DFT results

Calculations on Ga$_3$NPSb in P3m1 with MACE-MPA-0 (machine-learned potential) yield an elastic stiffness constant C$_{44}$ of 20.71 GPa, a Poisson's ratio (Voigt–Reuss–Hill average) of 0.374, a v$_L$ (polycrystal) of 3.937 km/s, a transverse elastic wave velocity in the polycrystal of 1.768 km/s and a Debye temperature Θ$_D$ from the average sound velocity of 218.0 K.

With DFT (PBEsol), we obtain for ZnPtHfSc in P4mm an elastic stiffness constant C$_{44}$ of 66.01 GPa, a ħω_p (directional average) of 3.796 eV, an ω$_p$ (basal plane) of 4.095 eV, a c-axis unscreened plasma energy of 3.115 eV, a directionally averaged resistivity–mean free path product of 16.39 10⁻¹⁶ Ω m² and a bulk resistivity × MFP, basal plane of 14.57 10⁻¹⁶ Ω m².

Calculations on niobium arsenide (NbAs) in I4$_1$md with DFT (r2SCAN) yield an elastic stiffness constant C$_{44}$ of 92.80 GPa, a Poisson's ratio (Voigt–Reuss–Hill average) of 0.263, a v$_L$ (polycrystal) of 6.162 km/s, a transverse elastic wave velocity in the polycrystal of 3.494 km/s and a Debye temperature Θ$_D$ from the average sound velocity of 444.9 K. As measured, NbAs (I41md) has a Debye temperature of 450 K (Weyl semimetal phase, single crystal, calorimetric, thermal relaxation calorimetry).

With SevenNet-0 (machine-learned potential), we obtain for PbCsO$_6$I in P312 an elastic stiffness constant C$_{44}$ of 8.36 GPa, a Poisson's ratio (Voigt–Reuss–Hill average) of 0.285, a v$_L$ (polycrystal) of 3.101 km/s, a transverse elastic wave velocity in the polycrystal of 1.701 km/s and a Debye temperature Θ$_D$ from the average sound velocity of 206.6 K.

Calculations on SrLiSb in P4/nmm with PET-MAD-S 1.6 (machine-learned potential) yield an elastic stiffness constant C$_{44}$ of 33.39 GPa, a Poisson's ratio (Voigt–Reuss–Hill average) of 0.192, a v$_L$ (polycrystal) of 4.081 km/s, a transverse elastic wave velocity in the polycrystal of 2.520 km/s and a Debye temperature Θ$_D$ from the average sound velocity of 273.4 K.

With PET-OMat-S (machine-learned potential), we obtain for AuCo$_2$Hf in P4/mmm an elastic stiffness constant C$_{44}$ of 112.5 GPa, a Poisson's ratio (Voigt–Reuss–Hill average) of 0.275, a v$_L$ (polycrystal) of 4.516 km/s, a transverse elastic wave velocity in the polycrystal of 2.517 km/s and a Debye temperature Θ$_D$ from the average sound velocity of 342.9 K.

With MACE-MPA-0 (machine-learned potential), we obtain for In$_2$LiPtTi$_2$ in P$\bar{6}$m2 an elastic stiffness constant C$_{44}$ of 30.45 GPa, a Poisson's ratio (Voigt–Reuss–Hill average) of 0.307, a v$_L$ (polycrystal) of 4.317 km/s, a transverse elastic wave velocity in the polycrystal of 2.277 km/s and a Debye temperature Θ$_D$ from the average sound velocity of 292.2 K.

With PET-MAD-S 1.6+D3(BJ) (machine-learned potential), we obtain for AuNa$_4$RbP$_2$ in R$\bar{3}$m an elastic stiffness constant C$_{44}$ of 7.79 GPa, a Poisson's ratio (Voigt–Reuss–Hill average) of 0.255, a v$_L$ (polycrystal) of 3.339 km/s, a transverse elastic wave velocity in the polycrystal of 1.915 km/s and a Debye temperature Θ$_D$ from the average sound velocity of 217.3 K.

Calculations on Sr2In in I4/mmm with PET-MAD-S 1.6 (machine-learned potential) yield an elastic stiffness constant C$_{44}$ of 14.00 GPa, a Poisson's ratio (Voigt–Reuss–Hill average) of 0.193, a v$_L$ (polycrystal) of 2.974 km/s, a transverse elastic wave velocity in the polycrystal of 1.834 km/s and a Debye temperature Θ$_D$ from the average sound velocity of 174.5 K.

Calculations on CaMg2As2 in P-3m1 with DFT (PBEsol) yield an elastic stiffness constant C$_{44}$ of 42.10 GPa, a Poisson's ratio (Voigt–Reuss–Hill average) of 0.212, a v$_L$ (polycrystal) of 5.489 km/s, a transverse elastic wave velocity in the polycrystal of 3.318 km/s and a Debye temperature Θ$_D$ from the average sound velocity of 384.2 K.

Calculations on Zn$_3$SeTe$_2$ in P6$_3$mc with PET-MAD-S 1.6 (machine-learned potential) yield an elastic stiffness constant C$_{44}$ of 21.64 GPa, a Poisson's ratio (Voigt–Reuss–Hill average) of 0.283, a v$_L$ (polycrystal) of 3.918 km/s, a transverse elastic wave velocity in the polycrystal of 2.155 km/s and a Debye temperature Θ$_D$ from the average sound velocity of 239.6 K.

With MACE-MPA-0 (machine-learned potential), we obtain for AgCs$_2$Br in R3m an elastic stiffness constant C$_{44}$ of 4.47 GPa, a Poisson's ratio (Voigt–Reuss–Hill average) of 0.323, a v$_L$ (polycrystal) of 1.731 km/s, a transverse elastic wave velocity in the polycrystal of 0.885 km/s and a Debye temperature Θ$_D$ from the average sound velocity of 78.20 K.

With MACE-MPA-0 (machine-learned potential), we obtain for Mo$_4$TiNb$_3$ in P4/mmm an elastic stiffness constant C$_{44}$ of 23.40 GPa, a Poisson's ratio (Voigt–Reuss–Hill average) of 0.390, a v$_L$ (polycrystal) of 5.748 km/s, a transverse elastic wave velocity in the polycrystal of 2.439 km/s and a Debye temperature Θ$_D$ from the average sound velocity of 320.9 K.

With PET-OMat-S (machine-learned potential), we obtain for Ga$_3$Co$_2$Ni in P4/mmm an elastic stiffness constant C$_{44}$ of 93.88 GPa, a Poisson's ratio (Voigt–Reuss–Hill average) of 0.351, a v$_L$ (polycrystal) of 5.173 km/s, a transverse elastic wave velocity in the polycrystal of 2.481 km/s and a Debye temperature Θ$_D$ from the average sound velocity of 361.6 K.

Calculations on SnTiTe$_4$ in I$\bar{4}$ with PET-OMAD-S (machine-learned potential) yield an elastic stiffness constant C$_{44}$ of 9.87 GPa, a Poisson's ratio (Voigt–Reuss–Hill average) of 0.317, a v$_L$ (polycrystal) of 2.123 km/s, a transverse elastic wave velocity in the polycrystal of 1.099 km/s and a Debye temperature Θ$_D$ from the average sound velocity of 113.7 K.

With DFT (PBEsol), we obtain for GaB$_3$As$_3$Bi in P3m1 an elastic stiffness constant C$_{44}$ of 60.02 GPa, a Poisson's ratio (Voigt–Reuss–Hill average) of 0.211, a v$_L$ (polycrystal) of 5.431 km/s, a transverse elastic wave velocity in the polycrystal of 3.286 km/s and a Debye temperature Θ$_D$ from the average sound velocity of 418.2 K.

With PET-OMat-S (machine-learned potential), we obtain for VAgBeO$_4$ in I$\bar{4}$ an elastic stiffness constant C$_{44}$ of 27.00 GPa, a Poisson's ratio (Voigt–Reuss–Hill average) of 0.313, a v$_L$ (polycrystal) of 5.088 km/s, a transverse elastic wave velocity in the polycrystal of 2.656 km/s and a Debye temperature Θ$_D$ from the average sound velocity of 371.4 K.

With rigid-ion Morse (force field), we obtain for ZnZrO3 in R-3 an elastic stiffness constant C$_{44}$ of 34.63 GPa, a Poisson's ratio (Voigt–Reuss–Hill average) of 0.354, a v$_L$ (polycrystal) of 6.050 km/s, a transverse elastic wave velocity in the polycrystal of 2.878 km/s and a Debye temperature Θ$_D$ from the average sound velocity of 424.3 K.

Calculations on Bi$_2$Au$_3$La$_3$SbH$_3$ in R3 with PET-OMAD-S (machine-learned potential) yield an elastic stiffness constant C$_{44}$ of 36.23 GPa, a Poisson's ratio (Voigt–Reuss–Hill average) of 0.322, a v$_L$ (polycrystal) of 3.120 km/s, a transverse elastic wave velocity in the polycrystal of 1.599 km/s and a Debye temperature Θ$_D$ from the average sound velocity of 193.4 K.

With MACE-MPA-0 (machine-learned potential), we obtain for Pt$_3$MoMg$_2$ in P4/mmm an elastic stiffness constant C$_{44}$ of 99.82 GPa, a Poisson's ratio (Voigt–Reuss–Hill average) of 0.291, a v$_L$ (polycrystal) of 4.634 km/s, a transverse elastic wave velocity in the polycrystal of 2.515 km/s and a Debye temperature Θ$_D$ from the average sound velocity of 334.1 K.

With SevenNet-l3i5 (machine-learned potential), we obtain for In$_4$Sr$_3$O$_9$ in R32 an elastic stiffness constant C$_{44}$ of 22.18 GPa, a maximum phonon frequency at Γ (simulation cell) of 608.5 cm-1, a Poisson's ratio (Voigt–Reuss–Hill average) of 0.344, a v$_L$ (polycrystal) of 5.269 km/s, a transverse elastic wave velocity in the polycrystal of 2.567 km/s and a Debye temperature Θ$_D$ from the average sound velocity of 346.4 K.

Calculations on In$_5$Li in P4/mmm with PET-OMat-S (machine-learned potential) yield an elastic stiffness constant C$_{44}$ of 8.67 GPa, a Poisson's ratio (Voigt–Reuss–Hill average) of 0.385, a v$_L$ (polycrystal) of 2.606 km/s, a transverse elastic wave velocity in the polycrystal of 1.126 km/s and a Debye temperature Θ$_D$ from the average sound velocity of 129.6 K.

Calculations on In$_2$AuAg in P$\bar{3}$m1 with hybrid DFT (HSE06) yield an elastic stiffness constant C$_{44}$ of 32.38 GPa.

With PET-MAD-S 1.6 (machine-learned potential), we obtain for InCu$_2$BTe$_4$ in I$\bar{4}$ an elastic stiffness constant C$_{44}$ of 37.91 GPa, a maximum phonon frequency at Γ (simulation cell) of 466.5 cm-1, a Poisson's ratio (Voigt–Reuss–Hill average) of 0.287, a v$_L$ (polycrystal) of 3.925 km/s, a transverse elastic wave velocity in the polycrystal of 2.147 km/s and a Debye temperature Θ$_D$ from the average sound velocity of 241.1 K.

With PET-OMat-S (machine-learned potential), we obtain for BiInNi$_2$Ti$_2$ in I$\bar{4}$2d an elastic stiffness constant C$_{44}$ of 51.99 GPa, a maximum phonon frequency at Γ (simulation cell) of 245.1 cm-1, a Poisson's ratio (Voigt–Reuss–Hill average) of 0.277, a v$_L$ (polycrystal) of 4.695 km/s, a transverse elastic wave velocity in the polycrystal of 2.607 km/s and a Debye temperature Θ$_D$ from the average sound velocity of 328.9 K.

With PET-OMAD-S (machine-learned potential), we obtain for NbRh2Pd in P4/mmm an elastic stiffness constant C$_{44}$ of 147.3 GPa, a Poisson's ratio (Voigt–Reuss–Hill average) of 0.278, a v$_L$ (polycrystal) of 5.941 km/s, a transverse elastic wave velocity in the polycrystal of 3.293 km/s and a Debye temperature Θ$_D$ from the average sound velocity of 448.5 K.

Calculations on Zn$_2$Ni$_3$Ba in P6/mmm with MACE-MPA-0 (machine-learned potential) yield an elastic stiffness constant C$_{44}$ of 32.43 GPa, a Poisson's ratio (Voigt–Reuss–Hill average) of 0.308, a v$_L$ (polycrystal) of 3.922 km/s, a transverse elastic wave velocity in the polycrystal of 2.066 km/s and a Debye temperature Θ$_D$ from the average sound velocity of 267.9 K.

Calculations on Zn$_4$Cd$_2$S$_3$Te$_3$ in P3m1 with DFT (PBEsol) yield an elastic stiffness constant C$_{44}$ of 16.04 GPa, a Poisson's ratio (Voigt–Reuss–Hill average) of 0.337, a v$_L$ (polycrystal) of 3.937 km/s, a transverse elastic wave velocity in the polycrystal of 1.953 km/s and a Debye temperature Θ$_D$ from the average sound velocity of 222.4 K.

Calculations on Ag$_2$BeGeSe$_4$ in I$\bar{4}$2m with DFT (PBEsol) yield an elastic stiffness constant C$_{44}$ of 26.77 GPa, a maximum phonon frequency at Γ (simulation cell) of 494.0 cm-1, a Poisson's ratio (Voigt–Reuss–Hill average) of 0.353, a v$_L$ (polycrystal) of 3.954 km/s, a transverse elastic wave velocity in the polycrystal of 1.883 km/s and a Debye temperature Θ$_D$ from the average sound velocity of 223.5 K.

Calculations on ZrNb2Si2C5 in R3m with PET-OMat-S (machine-learned potential) (remark: doubtful: the cell is unstable against strain in DFT) yield an elastic stiffness constant C$_{44}$ of 21.43 GPa, a Poisson's ratio (Voigt–Reuss–Hill average) of 0.367, a v$_L$ (polycrystal) of 6.993 km/s, a transverse elastic wave velocity in the polycrystal of 3.207 km/s and a Debye temperature Θ$_D$ from the average sound velocity of 454.2 K.

Calculations on SnGe$_3$Si$_6$ in R3m with MACE-MPA-0 (machine-learned potential) yield an elastic stiffness constant C$_{44}$ of 32.96 GPa, a Poisson's ratio (Voigt–Reuss–Hill average) of 0.280, a Vickers hardness (empirical model) of 5.773 GPa, a v$_L$ (polycrystal) of 5.808 km/s, a transverse elastic wave velocity in the polycrystal of 3.212 km/s and a Debye temperature Θ$_D$ from the average sound velocity of 376.7 K.

Calculations on HfYGe in P4/nmm with PET-OMat-S (machine-learned potential) yield an elastic stiffness constant C$_{44}$ of 47.51 GPa, a Poisson's ratio (Voigt–Reuss–Hill average) of 0.289, a v$_L$ (polycrystal) of 4.079 km/s, a transverse elastic wave velocity in the polycrystal of 2.223 km/s and a Debye temperature Θ$_D$ from the average sound velocity of 260.5 K.